Q: What does HSE06+D3 give for CH6BF4N3 (space group R3m) (at 4 GPa)?
A: The a is 7.215 Å, the lattice parameter c is 7.684 Å, the mass density is 2.112 g/cm^3, the mean distance to the closest neighbouring atom is 1.156 Å, the shortest F–neighbor distance in the first coordination shell is 1.381 Å and the largest F–ligand distance in the first coordination shell is 1.403 Å.
Experimentally, CH6BF4N3 (R3m) at ambient pressure has a = 7.452, c = 9.105 Å (diffraction).

Task: estimate the LDA result for Ga5IrU (space group P4/mmm, #123) (+1% uniaxial strain along [100]).
Answer: DOS within ~0.2 eV of EF 0.627 states/eV per atom

Task: estimate the TASK result for AlBaGeH (space group P3m1, #156) (+1.5% uniaxial strain along [0001]).
Answer: effective mass of electrons 0.45 m₀

Q: What does HSE06 give for Co2InMn (space group Fm-3m, #225) (remark: doubtful)?
A: The heat of formation is -0.16 eV atom⁻¹.

Q: What does rev-vdW-DF2 give for Hf3Br2Cl4 (space group P3m1) (-1.5% biaxial strain in the (0001) plane)?
A: The calculated min. direct gap is 1.372 eV.

Q: What does HSE06 give for Mg2C (space group Fm-3m) (-0.75% biaxial strain in the (001) plane) (remark: doubtful)?
A: The effective mass of electrons is 0.26 m₀.

Task: estimate the PBEsol result for CoIrRhV (space group Pmmm, #47).
Answer: lowest Γ-point phonon frequency excluding acoustic modes (imaginary reported as negative) 133.9 1/cm

Task: estimate the HSE06 result for F5GaSn (space group C2/c, #15).
Answer: calculated min. direct gap 4.992 eV and 50th-percentile optical transition energy 9.220 eV

Task: estimate the HSE06 result for ordered Ta0.25Nb0.75B (space group Pm-3m, #221) (+0.8% uniaxial strain along [110]).
Answer: calculated electronic band gap 0.00 eV

Task: estimate the MACE-MPA-0 (machine-learned potential) result for CrMo6Ta (space group Cm, #8).
Answer: heat of formation 0.00 eV atom⁻¹

Q: What does BEEF-vdW give for AuPdSn4 (space group I-4m2, #119)?
A: The calculated electronic band gap is 0.00 eV.

Q: What does PET-MAD-S 1.6 (machine-learned potential) give for AsCd2PRb2 (space group P3m1, #156)?
A: The single-crystal elastic constant C44 is 4.07 GPa and the ν (Hill average) is 0.306.

Task: estimate the PBEsol result for GaHSiSr (space group P3m1, #156) (+2.4% biaxial strain in the (10-10) plane).
Answer: V/N 18.9 Å^3/atom
In the lab, unstrained GaHSiSr (P3m1) shows a volume of 19.00 Å³/atom (diffraction).

Q: What does rVV10 give for CoNi2In3 (space group P-3m1)?
A: The net magnetic moment μ is 0.17 μB/atom.

Q: What does PET-MAD-S 1.6 (machine-learned potential) give for Cl2H4K3Rb3 (space group C2, #5)?
A: The lowest Γ-point phonon frequency excluding acoustic modes (imaginary reported as negative) is 50.61 1/cm.

Q: What does HSE06 give for Al5As4In2Sb3 (space group R3m, #160) (+1.5% uniaxial strain along [0001])?
A: The calculated electronic band gap is 0.24 eV.